Task: estimate the PBE result for the (11-20) surface plane of ilmenite-type zinc metatitanate (space group R-3) (7.6 Å thick film).
Answer: valence band maximum below the vacuum level 6.95 eV

Q: What does r²SCAN give for the (10-10) surface of Hf3Sb2S3 (space group P-62m) (6.2 Å film)?
A: The valence band maximum below the vacuum level is 3.56 eV.

Task: estimate the PBEsol result for a (110) film of KCl (about 9 Å thick, with Rb for the outermost K).
Answer: valence band maximum below the vacuum level 5.64 eV

Q: What does HSE06@PBE give for the (11-20) surface of RbO3Cl (space group R3m) (12.1 Å film)?
A: The valence band maximum below the vacuum level is 7.46 eV.

Q: What does HSE06@PBE give for the (001) surface plane of rock-salt magnesium monoxide (10.5 Å thick film)?
A: The valence band maximum below the vacuum level is 6.50 eV.
Experimentally, MgO (Fm-3m) has an ionisation energy of 6.7 eV (MIES).

Q: What does HSE06 give for the (11-20) surface plane of ordered AlP0.2As0.6Sb0.2 (space group R3m) (8.1 Å thick film)?
A: The valence band maximum below the vacuum level is 5.58 eV.

Q: What does r²SCAN give for the (11-20) surface of wurtzite InAs (space group P63mc) (4.3 Å film)?
A: The valence band maximum below the vacuum level is 5.54 eV.
Experiment gives InAs (F-43m) an ionisation energy of 5.31 eV (photothreshold).

Q: What does r²SCAN give for the (100) surface plane of MgBaSi (space group P4/nmm) (6.9 Å thick film)?
A: The valence band maximum below the vacuum level is 3.14 eV.

Q: What does RPBE give for the (100) surface of InGa2As3 (space group Imm2) (8.1 Å film)?
A: The valence band maximum below the vacuum level is 4.82 eV.

Q: What does PBE+D4 give for a (110) surface slab of indium monophosphide (t ≈ 10 Å, outermost P atoms replaced with As)?
A: The valence band maximum below the vacuum level is 4.74 eV.

Task: estimate the PBEsol result for the (10-10) surface of wurtzite AlP (space group P63mc) (16.7 Å film).
Answer: valence band maximum below the vacuum level 5.64 eV

Q: What does PBEsol give for the (110) surface of TiO2(B) (space group C2/m) (3.6 Å film)?
A: The valence band maximum below the vacuum level is 7.54 eV.
Experiment gives TiO2 (P42/mnm) an ionisation energy of 8 eV ((110) face).

Task: estimate the PBE result for the (010) surface of SnS (space group Pnma) (6.0 Å film).
Answer: valence band maximum below the vacuum level 5.02 eV
Experimentally, SnS (Pnma) has an ionisation energy of 4.71 eV (single crystal, 300 K, XPS).

Task: estimate the revPBE result for the (110) surface plane of zinc-blende gallium(III) antimonide (8.8 Å thick film).
Answer: valence band maximum below the vacuum level 4.33 eV
Experimentally, it has an ionisation energy of 4.76 eV (single crystal, (110) face, photoelectric threshold).

Q: What does PBEsol give for the (100) surface of Ga3PAs2 (space group Imm2) (5.9 Å film)?
A: The valence band maximum below the vacuum level is 5.12 eV.

Q: What does LDA give for a (001) film of PbF2 (about 8 Å thick, with Sr for the outermost Pb)?
A: The valence band maximum below the vacuum level is 6.61 eV.